Compound  Symmetry  System  Functional  Remark  Highest phonon wavenumber at q = 0 (without LO–TO splitting) [cm-1]  lab value
Ba1 Ca1 O6 Ti2  Fm-3m  +3% biaxial strain in (110), no Poisson relaxation  rigid-ion Morse (force field)  without LO-TO splitting  772  -
In1 N3 Y2  P-3m1  at 5 GPa  PBEsol  without LO-TO splitting  578  -
zinc-blende BP  F-43m  -  PBEsol  without LO-TO splitting  810  highest zone-centre phonon 794 cm⁻¹ (zinc blende, 300 K, Raman scattering)
Te2Se7  P1  -  PET-OMAD-S (machine-learned potential)  without LO-TO splitting  214  -
Si1 Ta1  Cmmm  -  PBE  without LO-TO splitting  385  -
L10 NiFe  -  under uniaxial strain of +1.5% in the [001] direction, other dimensions fixed  PBE  without LO-TO splitting  273  -
tetragonal SrTiO3  -  -1.5% biaxial strain parallel to (001)  PBEsol  without LO-TO splitting  835  unstrained SrTiO3 (cubic perovskite, Pm-3m): highest zone-centre phonon 546.1 cm⁻¹ (single crystal, 300 K, FTIR reflectivity)
P2 Sn1 Zn1  P-4m2  -  PET-OMat-S (machine-learned potential)  without LO-TO splitting  321  -
Mg1 O4 Sn1 Zn2  P-42m  -  MACE-MPA-0+D3(BJ) (machine-learned potential)  without LO-TO splitting  445  -
hexagonal-diamond Ge  P63/mmc  -3% biaxial strain in (0001), no Poisson relaxation  GFN1-xTB (tight binding)  without LO-TO splitting  263  unstrained Ge (4-layer polytype, P63/mmc): highest zone-centre phonon 299 cm⁻¹ (powder, Raman)
BAs  P-6m2  -  GFN1-xTB (tight binding)  without LO-TO splitting  867  BAs (zinc blende, F-43m): highest zone-centre phonon 698 cm⁻¹ (single crystal, 294 K, Raman spectroscopy)
F8 P1 Ta1  Cmmm  -  PET-MAD-S 1.6+D3(BJ) (machine-learned potential)  without LO-TO splitting  688  -
Hf1 Re2  P63/mmc  -  SevenNet-l3i5 (machine-learned potential)  without LO-TO splitting  271  -
Ge1 O4 Sn1  Cmmm  +1% biaxial strain parallel to (001)  PBE  without LO-TO splitting  727  -
ZrTi6N7  C2/m  -  GFN1-xTB (tight binding)  without LO-TO splitting  496  -
AgInSe2  P3m1  -  PET-OMat-S (machine-learned potential)  without LO-TO splitting  203  AgInSe2 (I-42d): highest zone-centre phonon 219 cm⁻¹ (single crystal, polarised far-infrared reflectivity at room temperature)
Bi2 Zn3  Pn-3m  -  SevenNet-0 (machine-learned potential)  without LO-TO splitting  125  -
SnSi2Ge3  P3m1  -  revPBE  without LO-TO splitting  375  -
W3HfO8  P2/m  -  PBE  without LO-TO splitting  729  -
Cu2InGaO4  P-3m1  -  PBE+U+D3(BJ)  without LO-TO splitting  703  -
H3 I1 Li4 O3  P21/m  -  PW91  without LO-TO splitting  3508  -
Ba2GaSbO6  P4/mmm  -  PET-OMAD-S (machine-learned potential)  without LO-TO splitting  642  -
Ga1 Se1  -  2D form, ε_biax = +1.5% in plane  PET-OMat-S (machine-learned potential)  without LO-TO splitting  286  -
PtNiGe  Pmn21  -  PET-OMat-S (machine-learned potential)  without LO-TO splitting  298  -